A sheet of SnGeS4 (+2% uniaxial strain in its plane, at right angles to a shortest lattice vector, other dimensions held) was studied in HSEsol, where its valence band maximum below the vacuum level equals 7.20 eV.
CoNi2Cu2 (space group R-3m, #166) was studied in EAM (force field), where its V/N equals 11.3 Å³/atom.
Within MACE-MPA-0 (machine-learned potential), Ag5InSbO6 (space group P312) (remark: without LO-TO splitting) is found to have a highest Γ-point phonon frequency of 522 cm^-1.
Al3AsSb2 (space group P3m1, #156) ((10-10) in-plane biaxial strain of -1%) was studied in GGA-PBEsol, where its harmonic mean of the directional hole effective masses equals 0.183 m0, its elastic strain energy equals 2.019 meV per atom and its direction-averaged in-plane stress σip (positive for tension) equals -1.171 GPa.
Within r2SCAN+rVV10, NbCrSi (space group P-62m, #189) (at the lattice parameters of NbCrGe) is found to have a DOS within ~0.2 eV of EF of 0.523 states/eV per atom.
KLaZrBiO6 (space group F-43m, #216) was studied in GGA-PBEsol, where its ρ_calc equals 6.362 g cm⁻³ and its a-axis lattice constant equals 8.432 Å.
Within GGA-PBEsol, Pb2HfTiO6 (space group I4/m) (+1.6% biaxial strain in the (001) plane, other dimensions held) is found to have a mean distance to the closest neighbouring atom of 2.130 Å, a smallest first-neighbour distance of hafnium of 2.072 Å and a d_max from Hf to its first coordination shell of 2.091 Å.
MnFePtNi9 (space group P4mm, #99) was studied in GGA-PBE, where its formation enthalpy equals -0.08 eV per atom.
LiAg (space group R-3m, #166) was studied in GGA-PBE, where its ρ_calc equals 5.730 g cm⁻³, its mean distance to the closest neighbouring atom equals 2.807 Å, its a-axis lattice constant equals 2.928 Å, its lattice parameter c equals 13.45 Å and its ⟨dNN⟩ (Ag site, 12-fold coordination) equals 2.867 Å. As measured, LiAg (CsCl type, Pm-3m) has a density of 5.99 g/cm³.
W2Si3Ge (space group Amm2, #38) ((001) in-plane biaxial strain of +0.8%) was studied in PET-MAD-S 1.6 (machine-learned potential), where its V/N equals 13.9 Å³/atom.
Within HSE06@PBE, Y2InGa3N6 (space group P31m, #157) ((0001) in-plane biaxial strain of -2%) is found to have a calculated band gap Eg of 2.12 eV.
alpha-NiS (space group P63/mmc) (+1% biaxial strain in the (0001) plane) was studied in DFT-LDA, where its calculated band gap Eg equals 0.00 eV. As measured, unstrained NiS (hexagonal NiAs-type, low-temperature phase, P63/mmc) has a band gap of 0.15 eV (single crystal, optical reflectivity).